Simulation summary

Ti2Co3Sn2 (R3m)
functional: r2SCAN
volume per atom: 15.2 Å^3/atom

Ag16PbMg7O32 (I-4)
functional: r2SCAN
volume per atom: 11.6 Å^3/atom

Pd6Ag3Sb (C2/m)
functional: r2SCAN
volume per atom: 16.1 Å^3/atom

La5GaSn2 (I4/mcm)
functional: r2SCAN
volume per atom: 32.6 Å^3/atom

Ti8Nb2CrSb5 (I422)
functional: PBEsol
volume per atom: 17.7 Å^3/atom

SrCu2Al3 (Cmcm)
functional: r²SCAN+rVV10
volume per atom: 18.1 Å^3/atom

h-barium titanate
functional: r2SCAN
volume per atom: 13.2 Å^3/atom
measured: volume = 13.21 Å³/atom (296 K, diffraction)

Ba4InSbO8 (Cmmm)
functional: r2SCAN
volume per atom: 16.6 Å^3/atom

Bi3SbTe6 (Cm)
functional: r²SCAN+D4
volume per atom: 34.9 Å^3/atom

TlTaS3 (Pnma)
functional: r²SCAN+rVV10
volume per atom: 23.0 Å^3/atom
measured: volume = 22.97 Å³/atom (diffraction)

DyZnSn (P63/mmc)
functional: r²SCAN+rVV10
volume per atom: 22.5 Å^3/atom

Ag26ZnF27 (Fm-3m)
functional: r2SCAN
volume per atom: 14.8 Å^3/atom